First-principles data

According to r²SCAN+rVV10, H2AlCoO4 (Cm) has a density of 4.003 g/cm³, a mean distance to the nearest neighbour of 1.445 Å, a lattice constant a of 11.83 Å, a lattice constant b of 2.837 Å, a lattice constant c of 3.755 Å and a β of the conventional cell of 90.34 °. According to r²SCAN, Ga6P2As3Sb (P3m1) has a density of 5.006 g/cm³, a mean distance to the nearest neighbour of 2.429 Å, a lattice constant a of 3.997 Å, a lattice constant c of 19.82 Å and a mean distance from the Ga site to its 4 nearest neighbours of 2.459 Å. According to r²SCAN, post-perovskite calcium ruthenium trioxide has a density of 5.645 g/cm³, a mean distance to the nearest neighbour of 2.058 Å, a lattice constant a of 3.153 Å, a lattice constant b of 9.701 Å, a lattice constant c of 7.277 Å and a mean distance from Ru to its 6 nearest neighbours of 1.999 Å. When it is measured, a = 3.115, b = 9.827, c = 7.296 Å (powder XRD, on the paper's own axes). At the GGA-PBEsol level, the Ba-Hg compound BaHg2 (Imma) shows a density of 10.06 g/cm³, a mean distance to the nearest neighbour of 3.142 Å, a lattice constant a of 5.132 Å, a lattice constant b of 7.914 Å, a lattice constant c of 8.756 Å and a mean distance from the Hg site to its 4 nearest neighbours of 3.029 Å. At the HSE06 level, BeGa2Te3Se (P1) shows a density of 5.326 g/cm³, a mean distance to the nearest neighbour of 2.405 Å, a lattice constant a of 5.736 Å, a lattice constant b of 5.744 Å, a lattice constant c of 7.021 Å and a mean distance from Ga to its 4 nearest neighbours of 2.587 Å. According to r²SCAN+D3(BJ), Sr3Bi2O4Te2 (R-3m) has a density of 6.962 g/cm³, a mean distance to the nearest neighbour of 2.685 Å, a lattice constant a of 3.837 Å, a lattice constant c of 56.13 Å and a mean distance from the O site to its 6 nearest neighbours of 2.635 Å. At the rVV10 level, Nb3VS10 (niobium vanadium sulfide) (Pm) shows a density of 3.345 g/cm³, a mean distance to the nearest neighbour of 2.266 Å, a lattice constant a of 7.912 Å, a lattice constant b of 4.689 Å, a lattice constant c of 8.703 Å and a β of the conventional cell of 91.35 °. At the r²SCAN level, MgZnGe2O6 (C2/c) shows a density of 4.974 g/cm³, a mean distance to the nearest neighbour of 1.798 Å, a lattice constant a of 9.701 Å, a lattice constant b of 9.017 Å, a lattice constant c of 5.175 Å and a β of the conventional cell of 102.5 °.